Calculated properties

- Pu3Sn [P4mm, No. 99], (100) biaxial strain, ε = +1%: PBEsol density of states N(E) averaged over approximately E_F ± 0.4 eV 3.320 states/eV per atom, strain energy E_s 1.422 meV per atom, avg. in-plane stress (+ = tension) 0.907 GPa
- RuCo2NiSi2 [P3m1, No. 156]: PET-OMat-S (machine-learned potential) E_form -0.38 eV atom⁻¹
- CoPdN3 [R3c, No. 161]: r²SCAN cell volume per atom 9.6 Å³/atom
- Cs3Au2I [C2/c, No. 15]: PBEsol computed band gap 2.80 eV
- Mg2AuInS4 [I-42m, No. 121], (001) biaxial strain, ε = +3%: HSE06 strain component in the direction normal to (001) -4.490 %
- CuAuSn [I4/mmm, No. 139], +1.2% strain applied along the [100] axis: PBEsol cell volume per atom 17.8 Å³/atom
- Sc2Al3InN6 [P1]: PET-OMAD-S (machine-learned potential) (remark: without LO-TO splitting) ω_max(Γ) 670 cm^-1
- Ti2SnSe6 [P-31m, No. 162], +3.6% [11-20]/[1-100] shear strain: LDA+SOC density of states N(E) averaged over approximately E_F ± 0.2 eV 0.382 states/eV per atom
- MgZn5Se6 [P3m1, No. 156]: GLLB-SC computed band gap 2.54 eV
- CsNa2PSe4 [I-42m, No. 121]: HSE06 computed band gap 2.91 eV
- TiSnPt2S8 [C2/m, No. 12], uniaxial ε_[001] = +1.6%, ε_⊥ = 0: r²SCAN strain energy E_s 1.321 meV per atom, uniaxial stress (+ tensile, − compressive) 1.390 GPa
- Mg4La2AuAg [Amm2, No. 38], Amm2-type order, 67% pairs of dissimilar atoms: HSE06 density of states N(E) averaged over approximately E_F ± 0.4 eV 0.487 states/eV per atom
- Sr3Cu2Zn2As4 [P-3m1, No. 164]: HSE06 computed lowest direct band-gap energy E_dir 0.565 eV
- Ca3La6BC2Ge3 [C2/m]: r²SCAN crystal density 5.028 g/cm³, average nearest-neighbor distance ⟨d_NN⟩ 2.699 Å, length of lattice vector a 12.38 Å, unit-cell parameter b 7.283 Å, length of lattice vector c 8.841 Å, ∠(a, c) of the conventional cell 91.25 deg
- CdHgZn4Te6 [P3m1, No. 156]: r²SCAN electron effective mass m* 0.09 mₑ
- Nb4InAlC2 [P-6m2], on the lattice of V4InAlC2: PBEsol density of states N(E) averaged over approximately E_F ± 0.2 eV 0.353 states/eV per atom
- SrZn2Sb2 [P-3m1, No. 164], -1.2% strain applied along the [1-100] axis: PET-MAD-S 1.6 (machine-learned potential) cell volume per atom 27.0 Å³/atom; vs expt.: unstrained SrZn2Sb2 (P-3m1): volume = 27.06 Å³/atom (diffraction)
- NaCdF3 [R3c], +2% uniaxial strain along [11-20], other dimensions held: r²SCAN onset of the high-absorption region (α ≥ 10/μm) 5.562 eV, R at 589 nm 3.402 %, n at 589 nm 1.452, absorption index k at 589 nm 0.000, n at 193 nm 1.610, absorption index k at 193 nm 0.268
- ordered In1.75Ga0.25AsBi [Pm, No. 6], +1% strain applied along the [010] axis: PBEsol strain energy E_s 0.371 meV per atom, uniaxial stress (+ tensile, − compressive) 0.361 GPa
- Al2W2O7 [C2/m, No. 12], pressurized to 10 GPa: HSE06 (remark: doubtful) computed lowest direct band-gap energy E_dir 0.613 eV
- GeSb2Te4 [R-3m, No. 166], +4.5% biaxial strain in (0001), no Poisson relaxation: PBEsol density of states N(E) averaged over approximately E_F ± 0.2 eV 0.393 states/eV per atom, avg. in-plane stress (+ = tension) 4.177 GPa
- Y2Pt3PdGa2 [P3m1, No. 156]: rev-vdW-DF2 density of states N(E) averaged over approximately E_F ± 0.2 eV 0.494 states/eV per atom
- HgZnS2 [P63mc], on the lattice of HgZnSe2: PET-OMat-S (machine-learned potential) G_VRH 19.56 GPa, Hill Young's modulus E_H 47.05 GPa, elastic modulus C11 49.97 GPa, elastic modulus C12 16.51 GPa, elastic modulus C13 8.94 GPa, elastic modulus C33 69.86 GPa
- Ti3VMoN5 [R3m]: HSEsol cell volume per atom 9.0 Å³/atom